a learned potential, at 300 K with vibrations, on a structure that the potential relaxed and DFT didn't run on YNbO4 (yttrium niobate) (I41/amd) finished: MLIP atomic volume at 300 K with phonon contributions = 14.49 Å^3/atom; vs experimental value: YNbO4 (C2/c): volume 12.36 Å³/atom (diffraction)
HSE run on Cs4Ra2SnAs4 (Cc) finished: theoretical Eg = 1.04 eV
PBE+U run on CoMnF6 (C2) finished: net magnetization = 0.00 μB/atom
r²SCAN run on W2Na9N7 (R3) finished: E_f = -0.37 eV atom⁻¹
r²SCAN run on FeCr2S4 (iron chromium sulfide) (P-3m1) finished: maximum on-site magnetic moment = 3.27 μB, saturation magnetic polarisation Js = 0.19 T, absolute spin polarisation at the Fermi level = 100 %; vs experimental value: FeCr2S4 (Fd-3m): ordered moment 4.2 μB (powder, for Fe, neutron diffraction); FeCr2S4 (normal spinel, Fd-3m): saturation moment per atom 0.2686 μB (single crystal, 4.2 K, SQUID magnetometry)
r2SCAN+rVV10 run on CuUPO (P4/nmm) finished: maximum on-site magnetic moment = 1.75 μB, saturation magnetic polarisation Js = 0.00 T, E(lowest non-FM order) − E(FM) = -187 meV per magnetic atom; vs experimental value: ordered moment 2.42 μB (for U, 2 K, neutron powder diffraction)
GGA-PBE run on Ta2WCu2Si2 (I4/mmm) finished: net magnetization = 0.00 μB/atom
GGA-PBE run on Rh2MnSi (Fm-3m) finished: ρ = 8.96 g cm⁻³, E_compound − E_competing phases = 12 meV atom⁻¹, E_coh = 5.54 eV atom⁻¹, DOS(EF) = 0.54 per eV per atom
HSE06+D3 run on Hg3AsO4I (P21/m) finished: E_f = -0.66 eV atom⁻¹
GGA-PBE run on BaSbCl (Pnma) finished: ρ = 4.43 g cm⁻³, E_compound − E_competing phases = 77 meV atom⁻¹, E_coh = 3.61 eV atom⁻¹
r2SCAN+rVV10 run on Mn(OH)3 (manganese(III) hydroxide) (P1) finished: E_f = -1.43 eV atom⁻¹; vs experimental value: Mn(OH)3 (phase not stated): formation enthalpy -212 kcal/mol (298 K)
r²SCAN run on Ti5S8 (C2/m) finished: ρ = 3.49 g cm⁻³, E_compound − E_competing phases = 1 meV atom⁻¹, E_coh = 5.23 eV atom⁻¹, DOS(EF) = 0.47 per eV per atom
r²SCAN run on ZnCu2SiTe4 (Pmn21), spin-unpolarized finished: E_f = -0.23 eV atom⁻¹
r²SCAN run on OsLi2Si3 (P63/mmc) finished: net magnetization = 0.00 μB/atom
GGA-PBE run on Cs5CuSe3 (I4/mcm) finished: E_f = -0.92 eV atom⁻¹
r2SCAN+U run on MnO (manganese(II) oxide) (P63/mmc) finished: ρ = 5.36 g cm⁻³; vs experimental value: MnO (Fm-3m): density 5.37 g/cm³ (296 K)
r²SCAN run on PdOs4Re3 (P-6m2), spin-unpolarized finished: E_f = 0.00 eV atom⁻¹
HSE run on BaTiF6 (Fm-3m) finished: theoretical Eg = 7.27 eV
r²SCAN run on K3MnCO3As (P21) finished: E_f = -1.46 eV atom⁻¹
r2SCAN+rVV10 run on Ac3Rb2AsS4 (R-3m) finished: theoretical Eg = 1.60 eV
r²SCAN run on Ni2Mn2GeSb (I-42d) finished: maximum on-site magnetic moment = 3.69 μB, saturation magnetic polarisation Js = 0.92 T, absolute spin polarisation at the Fermi level = 34 %, E(lowest non-FM order) − E(FM) = 166 meV per magnetic atom
r2SCAN+U+rVV10 run on Mn5Cl8 (P-3m1) finished: E_f = -1.44 eV atom⁻¹
r²SCAN run on MoWC (Pmn21) finished: bulk modulus = 329 GPa
r2SCAN+rVV10 run on Ca2PI (R-3m) finished: volume = 29.2 Å^3/atom; vs experimental value: volume 29.75 Å³/atom (diffraction)